Sc20Zr7N26 [R-3m] was studied in r²SCAN, where its volume equals 11.8 Å³ per atom.

Within r²SCAN, Hf2WB6 [R-3m] is found to have a volume of 9.4 Å³ per atom.

Within r²SCAN, SnSi4N6 [P2_1/m, no. 11] is found to have a volume of 13.8 Å³ per atom.

Sr2MgZn(CN2)4 [Pban] was studied in r2SCANh, where its volume equals 13.0 Å³ per atom.

BiInS3 [P2_1/m, no. 11] was studied in r2SCAN+rVV10, where its volume equals 24.8 Å³ per atom.

Within r²SCAN, MgTi5N6 [C2/m, no. 12] is found to have a volume of 9.5 Å³ per atom.

Within rev-vdW-DF2, MoP2S2 [P3m1, no. 156] is found to have a volume of 19.1 Å³ per atom.

Al2TiV2O10 [P2_1/m, no. 11] was studied in r2SCAN+U, where its volume equals 10.7 Å³ per atom.

Within r2SCAN+U, YNi2ScO7 [Imma, no. 74] is found to have a volume of 10.2 Å³ per atom.

Within r2SCAN+U, Pb2ZnCoGe2O8 [P3, no. 143] is found to have a volume of 15.3 Å³ per atom.

Within r²SCAN, Hg2Te [P-3m1, no. 164] is found to have a volume of 27.8 Å³ per atom.

BeIn4Se7 [C2, no. 5] was studied in r²SCAN, where its volume equals 27.6 Å³ per atom.

Within r²SCAN, MgB [P6_3/mmc, no. 194] (no spin) is found to have a volume of 13.1 Å³ per atom.

Within r²SCAN, W2AlSi3 [P4mm, no. 99] is found to have a volume of 13.8 Å³ per atom.

Within r²SCAN, TiFeRuSi [F-43m, no. 216] is found to have a volume of 12.3 Å³ per atom.

TeSe2 [C2, no. 5] was studied in r²SCAN, where its volume equals 31.0 Å³ per atom.

Ga3OCl5 [P-1, no. 2] was studied in r2SCAN+rVV10, where its volume equals 26.4 Å³ per atom.

Within SCAN, Sr2Hg3CdO6 [P6_3/mcm, no. 193] is found to have a volume of 18.7 Å³ per atom.

Within r²SCAN, Ti2NbC3 [P-3m1, no. 164] is found to have a volume of 10.5 Å³ per atom.

Tl3Ta2O6 [P63/mcm] was studied in r2SCAN+rVV10, where its volume equals 17.1 Å³ per atom.

InGa3O6 [Cm, no. 8] was studied in r²SCAN, where its volume equals 11.7 Å³ per atom.

BaOs2Si2 [Fddd, no. 70] was studied in r²SCAN, where its volume equals 20.5 Å³ per atom.

Within r2SCAN+rVV10, Tl2Sb3AsO12 [P312, no. 149] is found to have a volume of 13.5 Å³ per atom.

Experimentally, CaZn2Sb2 (P-3m1) has a volume of 25.50 Å³/atom (diffraction). Within r2SCAN+rVV10, CaZn2Sb2 [P-3m1, no. 164] is found to have a volume of 25.1 Å³ per atom.